{"compound": "InScO₃", "space_group": "P6₃/mmc, No. 194", "system": "at a pressure of 3 GPa", "method": "PET-OMat-S (machine-learned potential)", "average volume per atom [Å³/atom]": 13.1}
{"compound": "CuW₂", "space_group": "Fm-3m, No. 225", "system": "keeping the W₂Ni lattice", "method": "PBEsol", "mean nearest-neighbor separation [Å]": 2.474, "mean Cu-site bond distance (CN = 8) [Å]": 2.474}
{"compound": "ordered Hf₀.₅Zr₀.₅S₂", "space_group": "P-3m1, No. 164", "system": "ε = -4.5% along [1-100], all other strain components zero", "method": "GLLB-SC", "computed min. direct gap [eV]": 2.035}
{"compound": "ordered Na₀.₅Li₀.₅NbO₃", "space_group": "R3, No. 146", "method": "PBE", "remark": "doubtful: it includes the strain energy of another functional's geometry", "E_f [eV/atom]": -2.54}
{"compound": "chalcopyrite copper indium selenide", "space_group": "I-42d, No. 122", "system": "[001] axis strained uniaxially by -3%", "method": "PBEsol", "average volume per atom [Å³/atom]": 24.0, "measured": "unstrained CuInSe2 (I-42d): volume 24.29 Å³/atom (diffraction)"}
{"compound": "ScLuSi₂O₇", "space_group": "C2, No. 5", "method": "PBEsol", "remark": "doubtful: the differences between the cells may be largely numerical noise or rounding", "me* [m0]": 2.12}
{"compound": "CuMg₄O₅", "space_group": "I4/m, No. 87", "method": "MACE-MPA-0 (machine-learned potential)", "c44 [GPa]": 111.3}
{"compound": "2H-tungsten(IV) selenide", "system": "at a pressure of 3 GPa", "method": "GFN1-xTB (tight binding)", "average volume per atom [Å³/atom]": 17.9, "measured": "WSe2 (P63/mmc) at ambient pressure: volume 20.15 Å³/atom (diffraction)"}
{"compound": "rhombohedral barium titanium oxide", "method": "PBEsol", "average volume per atom [Å³/atom]": 12.7, "measured": "volume 12.84 Å³/atom (diffraction)"}
{"compound": "ordered NiAs₀.₅Sb₀.₅", "space_group": "P-6m2, No. 187", "system": "at a pressure of 4 GPa", "method": "r²SCAN+SOC", "electronic density of states near the Fermi level (within about 0.2 eV) [states/eV per atom]": 0.417, "average band velocity magnitude at EF [10⁵ m/s]": 6.429}
{"compound": "Al3As2Sb", "space_group": "Imm2", "system": "+2.25% shear strain between [100] and [001]", "method": "PBE", "hole effective mass mh* harmonically averaged over directions [m0]": 0.205, "strain-induced change in total energy [meV per atom]": 1.801, "shear stress τ [GPa]": 1.010}
{"compound": "MoReTe4", "space_group": "P-6m2", "system": "at 4.5 GPa", "method": "LDA (VWN)", "magnetization M [μB per atom]": 0.00}
{"compound": "ordered ZnS₀.₅Se₀.₅", "space_group": "P-4m2, No. 115", "method": "PBEsol", "lowest zone-centre optic mode frequency (negative when imaginary) [1/cm]": 69.47, "mean clamped-ion dielectric constant": 6.722, "zero-frequency electronic refractive index (directional average)": 2.593}
{"compound": "GaS (gallium monosulfide)", "system": "2D form, uniaxially strained in-plane by +3%, normal to a shortest lattice vector", "method": "PBE", "electron affinity χ [eV]": 4.16}
{"compound": "Ni₅PtFe₂Mn₂", "space_group": "P4mm, No. 99", "method": "PET-OMat-S (machine-learned potential)", "c44 [GPa]": 101.0}
{"compound": "ordered SnHf₀.₅Ti₀.₅O₃", "space_group": "P4/mmm, No. 123", "method": "WC", "computed band gap Eg [eV]": 1.12}
{"compound": "Cr2O3", "space_group": "R-3c", "system": "-2% biaxial strain in the (10-10) plane", "method": "r2SCAN", "computed min. direct gap [eV]": 2.554, "measured": "Cr2O3 (corundum, R-3c): smallest direct gap 3.2 eV (film, 300 K, UV-Vis-IR absorption)"}
{"compound": "In2GaAl2Sb5", "space_group": "Imm2", "method": "PBE", "average volume per atom [Å³/atom]": 32.5}
{"compound": "ordered In₀.₇₅Al₀.₂₅N", "space_group": "R3m, No. 160", "method": "PBE", "average volume per atom [Å³/atom]": 14.6}
{"compound": "brownmillerite (C4AF)", "method": "PBE+U", "E_f [eV/atom]": -2.96, "measured": "formation enthalpy -5080 kJ/mol for Ca4Al2Fe2O10 (298 K)"}
{"compound": "ordered Mg₀.₅Zn₀.₅O", "space_group": "Pm, No. 6", "system": "-1% equibiaxial strain in (001)", "method": "PBE", "longest O–X distance (X = first-shell neighbor) [Å]": 2.173, "strain component in the direction normal to (001) [%]": 0.573}
{"compound": "ordered W₀.₃₇₅Mo₀.₆₂₅", "space_group": "P2/m, No. 10", "method": "EAM (force field)", "lowest zone-centre optic mode frequency (negative when imaginary) [1/cm]": 137.3}
{"compound": "Ge2BiSbTe5", "space_group": "P1", "method": "PBEsol", "average volume per atom [Å³/atom]": 30.8}
{"compound": "stishovite (silicon dioxide)", "method": "PBE0@PBE", "computed band gap Eg [eV]": 8.26, "measured": "optical gap 8.75 eV (single crystal, 290 K, optical absorption threshold)"}
{"compound": "MnS (manganese monosulfide)", "space_group": "P6₃/mmc, No. 194", "system": "at a pressure of 15 GPa", "method": "HSE06", "largest local magnetic moment (spin contribution) [Bohr magnetons]": 3.745, "measured": "MnS (α, Fm-3m) at ambient pressure: ordered moment 5 μB (for Mn, low temperature, neutron diffraction)"}
{"compound": "ferberite (iron(II) tungstate)", "system": "spin-paired calculation", "method": "PBE", "remark": "doubtful: the average over energy may be far from the value at the Fermi level itself, and can even change the other way", "electronic density of states near the Fermi level (within about 0.4 eV) [states/eV per atom]": 0.617}
{"compound": "Ba3HfTi2O9", "space_group": "Amm2", "method": "r2SCAN", "me* [m0]": 0.97}
{"compound": "PbHgMo₄", "space_group": "C2/m, No. 12", "method": "PBE", "DOS at the Fermi level [states/eV per atom]": 0.671}
{"compound": "Ge3Si3N8", "space_group": "C2", "method": "HSE06@PBE", "computed min. direct gap [eV]": 4.347}
{"compound": "Sc₄YN₅", "space_group": "I4/m, No. 87", "method": "PBE", "cell length a [Å]": 7.271, "lattice constant c [Å]": 4.618, "mass density [g/cm3]": 4.609, "mean nearest-neighbor separation [Å]": 2.234}
{"compound": "AlScCu₂O₄", "space_group": "P-6m2, No. 187", "system": "-1.5% equibiaxial strain in (11-20)", "method": "PBEsol", "strain component in the direction normal to (11-20) [%]": 1.305}
{"compound": "NiFeO₂", "space_group": "C2/m, No. 12", "method": "r2SCAN", "remark": "doubtful: it includes the strain energy of another functional's geometry", "E_f [eV/atom]": -1.18}